{"formula": "trigonal Mo₄S₄SeTe₃", "sg": "P3m1", "case": "neutral Vac_Te (site 2 of 3), 36-atom cell", "xc": "r2SCAN0", "computed largest energy gap near the Fermi level [eV]": 1.079, "computed energy gap between occupied and unoccupied states [eV]": 1.079}
{"formula": "orthorhombic Cd₅S₂Se₂Te (100) surface", "sg": "Imm2", "case": "6.4 Å film", "xc": "DFT (PBEsol)", "surface energy [J m⁻²]": 0.36}
{"formula": "tetragonal HfTiCu₂Ge₂ (100) surface", "sg": "I4mm", "case": "7.4 Å film", "xc": "DFT (PBE)", "remark": "doubtful: it includes the strain energy of another functional's geometry", "surface energy [J m⁻²]": 1.93}
{"formula": "trigonal Hf₂ZrW₃N₆", "sg": "P3", "xc": "DFT-LDA", "D(E) averaged from about 0.4 eV below to about 0.4 eV above E_F [states/eV per atom]": 0.161}
{"formula": "trigonal In₂NP (11-20) surface", "sg": "P3m1", "case": "3.8 Å film", "xc": "PBE+D3(BJ)", "ionisation energy [eV]": 5.36}
{"formula": "orthorhombic HfZrO₄ (100) surface", "sg": "Pmmn", "case": "7.1 Å film", "xc": "PBE0@PBE", "ionisation energy [eV]": 7.39}
{"formula": "hexagonal TiB₂", "case": "neutral Cᵢ, 24-atom cell", "xc": "DFT-LDA", "D(E) averaged from about 0.4 eV below to about 0.4 eV above E_F [states/eV per atom]": 0.190}
{"formula": "fcc Ag (001) surface", "case": "10.1 Å film", "xc": "PET-OMAD-S (machine-learned potential)", "surface energy [J m⁻²]": 1.16, "experiment": "Ag (Fm-3m): mean surface energy 1.12 J/m² (solid at melting point)"}
{"formula": "trigonal B₆As₂PSb₃", "sg": "P31m", "xc": "SevenNet-l3i5 (machine-learned potential)", "E_form [eV per atom]": 0.19}
{"formula": "tetragonal GaAl₂ (001) surface", "sg": "I4/mmm", "case": "17.6 Å film", "xc": "PBE+D2", "work function φ [eV]": 4.21}
{"formula": "SrBiO2Br", "sg": "Cmcm", "xc": "DFT (PBEsol)", "computed band-gap energy [eV]": 3.09}
{"formula": "Ta2RuCo", "sg": "P4/mmm", "xc": "DFT (PBEsol)", "remark": "not the ground state", "computed band-gap energy [eV]": 0.00}
{"formula": "orthorhombic TiSiO₄ (100) surface", "sg": "Cmmm", "case": "12.6 Å film", "xc": "HSE06 hybrid DFT", "computed direct band gap [eV]": 2.872}
{"formula": "cubic TiTe₂ (001) surface", "sg": "Fd-3m", "case": "8.1 Å film", "xc": "PET-OMat-S (machine-learned potential)", "surface energy [J m⁻²]": 0.28}
{"formula": "monoclinic W₂HfSnS₈", "sg": "C2/m", "xc": "DFT (PBEsol)", "D(E) averaged from about 0.4 eV below to about 0.4 eV above E_F [states/eV per atom]": 0.399}
{"formula": "monoclinic ZrSnSe₄", "sg": "P2/m", "xc": "PBE+D3(BJ)", "average interlayer spacing [Å]": 5.976}
{"formula": "rutile TiO2", "sg": "P42/mnm", "case": "Ta substituting for Ti, under -1% of biaxial strain in the (001) plane, 25% Ta", "xc": "LAK", "computed largest energy gap near the Fermi level [eV]": 2.666, "computed energy gap between occupied and unoccupied states [eV]": 0.000, "experiment": "undoped TiO2 (rutile, P42/mnm): band gap 3.0 eV"}
{"formula": "trigonal SnSi₂CGe₂", "sg": "P3m1", "case": "Ga_Sn (4-fold site), 16.7% Ga", "xc": "HSE06 hybrid DFT", "remark": "doubtful", "M_tot per cell [μB]": 0.500, "largest on-site spin moment [μB]": 0.055}
{"formula": "monoclinic Zn₆TeS₂Se₃", "sg": "C2", "xc": "DFT (PBEsol)", "V/N [Å3/atom]": 22.1}
{"formula": "In3Al2P5", "sg": "Cm", "case": "Sb substituting for P (site 4 of 5), 1 in 15", "xc": "RPBE", "computed largest energy gap near the Fermi level [eV]": 0.867, "computed energy gap between occupied and unoccupied states [eV]": 0.867, "experiment": "In3Al2P5 (alloy, P63mc): band gap 2.23 eV (nanostructure, 300 K, photoluminescence)"}
{"formula": "r-BN", "sg": "R3m", "case": "sheet, 3 layers", "xc": "HSE06@PBE", "computed band-gap energy [eV]": 5.57, "experiment": "BN (R3m): optical gap 6.15 eV (film, 1 layer, 4 K, deep-UV reflectance contrast)"}
{"formula": "zinc-blende GaSb", "sg": "F-43m", "case": "(110) surface, 8.8 Å film", "xc": "DFT-LDA", "electron affinity χ [eV]": 4.13, "experiment": "electron affinity 4.06 eV (single crystal, (110) face, photoelectric threshold minus gap)"}
{"formula": "Ge₆As₅P", "case": "free-standing 2D crystal", "xc": "r2SCAN meta-GGA", "remark": "doubtful: it includes the strain energy of another functional's geometry", "E_form [eV per atom]": -0.03}
{"formula": "Co4GeSi3", "sg": "R3", "case": "neutral Ge vacancy, 32-atom cell", "xc": "DFT-LDA", "remark": "doubtful: the moment doesn't fit the electron count, so bands are partly filled on this k-mesh", "M_tot per cell [μB]": 0.972, "largest on-site spin moment [μB]": 0.088}